With r2SCAN meta-GGA, we obtain for As replacing Se (site 1 of 3) in S3Se3Ti2Zr [P3m1] (8.33% As substitution) a density of states within about 0.4 eV of the Fermi level of 0.257 states/eV per atom. Calculations on B replacing C (site 2 of 2) in C3HfTa2 [Immm] (16.7% B substitution) with WC yield a density of states within about 0.4 eV of the Fermi level of 0.277 states/eV per atom. With DFT-LDA, we obtain for a neutral Cr vacancy in HfZrCrN3 [P3m1] (24-atom cell) a density of states within about 0.4 eV of the Fermi level of 0.295 states/eV per atom, a spin polarisation near the Fermi level of -17.84 %, a net spin moment of the cell of 4.876 μB and a largest spin moment on one atom of 1.726 μB. Calculations on a neutral Te vacancy (next to 3 W) in TaWTe4 [P-6m2] (24-atom cell) with rev-vdW-DF2 yield a density of states within about 0.4 eV of the Fermi level of 0.520 states/eV per atom. With r2SCAN meta-GGA, we obtain for Cl replacing Se in Cu3SSe2 [Cmcm] (1 out of 12) a density of states within about 0.4 eV of the Fermi level of 0.437 states/eV per atom. Calculations on a neutral Si vacancy (site 3 of 3) in GeNi2Pd2Si3 [Pm] (cell size N_atoms = 32) with r2SCAN meta-GGA yield a density of states within about 0.4 eV of the Fermi level of 0.258 states/eV per atom. With rev-vdW-DF2, we obtain for Cl substituting for S (site 1 of 4) in TaMo3S8 [P-6m2] (1 in 24) (remark: doubtful) a density of states within about 0.4 eV of the Fermi level of 0.134 states/eV per atom. With DFT (PBEsol), we obtain for Sr3Fe2O5Cl2 [I4/mmm] (remark: not the ground state) a density of states within about 0.4 eV of the Fermi level of 0.342 states/eV per atom, a spin polarisation near the Fermi level of -22.90 % and a largest spin moment on one atom of 2.807 μB. Experimentally, Sr3Fe2O5Cl2 (I4/mmm) has an ordered moment of 4.4 μB (for Fe, neutron powder diffraction at low temperature).